[r2SCAN meta-GGA] delafossite AgFeO₂ in R3̄m, #166: calculated band gap = 0.93 eV; vs experiment: optical gap = 1.82 eV (3-layer polytype, powder, diffuse reflectance)
[r2SCAN meta-GGA] LuFe₂O₄ in R3̄m, #166: ρ = 6.91 g/cc, energy relative to competing phases = 48 meV/atom, cohesive energy = 5.93 eV per atom, density of states at the Fermi level = 0.14 per eV per atom
[HSE06 hybrid DFT] Tl₃HgCl₅ in Fm3̄m, #225: calculated min. direct gap = 3.66 eV
[r2SCAN meta-GGA] HfZr in Pmmm: magnetic moment = 0.00 μB/atom